TM run on Pd5 Pt1 (C2/m, no. 12), (0 1 0)-oriented surface, film thickness 8.2 Å finished: DOS near E_F (about ±0.2 eV) = 2.225 states/eV per atom
r²SCAN run on Sc3 Se2 Si1 (Immm, no. 71), (0 1 0)-oriented surface, film thickness 10.8 Å finished: DOS near E_F (about ±0.2 eV) = 0.291 states/eV per atom
PBEsol run on Ni1 Pt2 Si4 (R-3m, no. 166), (10-11)-oriented surface, film thickness 9.7 Å finished: DOS near E_F (about ±0.2 eV) = 0.405 states/eV per atom
PBEsol run on Pd2 Sr1 Zr1 (P4/mmm, no. 123), (1 1 0)-oriented surface, film thickness 9.6 Å finished: DOS near E_F (about ±0.2 eV) = 0.706 states/eV per atom
r²SCAN run on La1 Sb2 (P4/nmm, no. 129) (remark: doubtful: it relaxed to a cell whose proportions differ from the given one's by over 8%) finished: DOS near E_F (about ±0.2 eV) = 0.777 states/eV per atom
PBEsol run on Co1 Cu3 Ni1 (I4mm, no. 107), (1 1 0)-oriented surface, film thickness 3.5 Å finished: DOS near E_F (about ±0.2 eV) = 0.946 states/eV per atom, spin polarization around the Fermi energy = -56.31 %, maximum site-projected spin moment = 1.856 Bohr magnetons
r²SCAN run on Hf5 Pd3 (P4/mmm, no. 123) finished: DOS near E_F (about ±0.2 eV) = 0.733 states/eV per atom
PBEsol run on Ag2 Pd1 Y3 (P-3m1, no. 164) finished: DOS near E_F (about ±0.2 eV) = 0.666 states/eV per atom, arithmetic mean of the Voigt and Reuss shear moduli = 30.32 GPa, E_Hill = 81.13 GPa, C11 = 125.5 GPa, C12 = 66.17 GPa, C13 = 58.87 GPa
r²SCAN run on Ti2CrCN2 (Immm), (001) surface, 13.3 Å film finished: DOS near E_F (about ±0.2 eV) = 0.295 states/eV per atom, spin polarization around the Fermi energy = -0.62 %, maximum site-projected spin moment = 2.324 Bohr magnetons
HSE03 run on Fe4 Ni5 Pd1 (Pmmm, no. 47), (1 1 0)-oriented surface, film thickness 6.1 Å finished: DOS near E_F (about ±0.2 eV) = 0.376 states/eV per atom, spin polarization around the Fermi energy = -31.52 %, maximum site-projected spin moment = 3.344 Bohr magnetons
MS-PBEl run on Hf1 Pd1 Sb1 (Pnma, no. 62), (0 1 0)-oriented surface, film thickness 6.5 Å finished: DOS near E_F (about ±0.2 eV) = 0.457 states/eV per atom
LDA run on MoAlSb, (100) film, about 9 Å thick, with In for the outermost Al finished: DOS near E_F (about ±0.2 eV) = 0.715 states/eV per atom
HISS run on Ag2 Si2 Yb1 (I4/mmm, no. 139), (1 0 0)-oriented surface, film thickness 4.1 Å (remark: doubtful) finished: DOS near E_F (about ±0.2 eV) = 0.540 states/eV per atom
vdW-DF3-opt2 run on In1 Zr3 (P6_3/mmc, no. 194) finished: DOS near E_F (about ±0.2 eV) = 0.994 states/eV per atom
HSE06 run on Er1 Zn1, (110)-oriented film, thickness ≈ 7 Å, Y substituted for the outermost Er finished: DOS near E_F (about ±0.2 eV) = 0.732 states/eV per atom, spin polarization around the Fermi energy = -2.94 %, maximum site-projected spin moment = 3.029 Bohr magnetons
PBEsol run on La4 O1 Sn2 (I4/mmm, no. 139), (1 0 0)-oriented surface, film thickness 7.2 Å finished: DOS near E_F (about ±0.2 eV) = 1.297 states/eV per atom
HSE06+D3(BJ) run on SnAsSe3 (P63mc) finished: DOS near E_F (about ±0.2 eV) = 0.410 states/eV per atom
r2SCAN+SOC run on Hf1 N1 (P6_3/mmc, no. 194) finished: DOS near E_F (about ±0.2 eV) = 0.118 states/eV per atom
HSE06 run on Mg1 P1 Pd3, (010)-oriented film, around 8 Å in thickness, indices relative to the ordered structure's axes finished: DOS near E_F (about ±0.2 eV) = 0.382 states/eV per atom
HSE06 run on Al1 Au1 Ni1 Zr1 (P-3m1, no. 164) finished: DOS near E_F (about ±0.2 eV) = 0.376 states/eV per atom
OFR2 run on Co1 Ni1 (P-6m2, no. 187) finished: DOS near E_F (about ±0.2 eV) = 0.981 states/eV per atom, Fermi velocity averaged over the Fermi surface = 3.314 10⁵ m/s, spin polarization around the Fermi energy = -69.71 %, maximum site-projected spin moment = 1.715 Bohr magnetons [experiment: Co1 Ni1 (alloy, Fm-3m): ordered moment 1.8 μB (for Co, neutron diffuse scattering)]
HSE06 run on delta′-Ti2N (I4_1/amd, no. 141) finished: DOS near E_F (about ±0.2 eV) = 0.288 states/eV per atom
HSE06 run on Mg4 Rh1 Sc5 (P4/mmm, no. 123) (remark: doubtful) finished: DOS near E_F (about ±0.2 eV) = 0.506 states/eV per atom
r²SCAN run on Sn1 Te4 Zr1 (Imma, no. 74), (1 1 0)-oriented surface, film thickness 5.6 Å (remark: doubtful) finished: DOS near E_F (about ±0.2 eV) = 0.319 states/eV per atom
PBEsol run on Pd1 Te2 Zr6 (P-62m, no. 189) finished: DOS near E_F (about ±0.2 eV) = 0.581 states/eV per atom, arithmetic mean of the Voigt and Reuss shear moduli = 58.43 GPa, E_Hill = 151.8 GPa, C11 = 206.5 GPa, C12 = 90.55 GPa, C13 = 91.00 GPa
PBEsol run on Co1 Cu4 Ni1 (R-3m, no. 166), (11-20)-oriented surface, film thickness 3.8 Å finished: DOS near E_F (about ±0.2 eV) = 1.277 states/eV per atom, spin polarization around the Fermi energy = -43.60 %, maximum site-projected spin moment = 1.728 Bohr magnetons
PBEsol run on SnAs (P63/mmc) finished: DOS near E_F (about ±0.2 eV) = 0.266 states/eV per atom, Fermi velocity averaged over the Fermi surface = 10.00 10⁵ m/s
PBEsol run on Al8 Ti1 (I4/mmm, no. 139) finished: DOS near E_F (about ±0.2 eV) = 0.561 states/eV per atom
optB88-vdW run on Ta5Sn, (010) film, about 14 Å thick ({110} on the underlying cubic axes), with W for the outermost Ta finished: DOS near E_F (about ±0.2 eV) = 0.799 states/eV per atom
HSE12 run on MgNi4P2 (R-3m), (10-11) surface, 9.7 Å film finished: DOS near E_F (about ±0.2 eV) = 0.332 states/eV per atom
optB88-vdW run on Ga4 Ni1 Ti5 (P4/mmm, no. 123), (1 0 1)-oriented surface, film thickness 11.0 Å finished: DOS near E_F (about ±0.2 eV) = 0.885 states/eV per atom, spin polarization around the Fermi energy = 3.79 %, maximum site-projected spin moment = 0.976 Bohr magnetons
HSE06 run on Pd1 V1 (P4/nmm, no. 129), (0 0 1)-oriented surface, film thickness 17.8 Å finished: DOS near E_F (about ±0.2 eV) = 0.941 states/eV per atom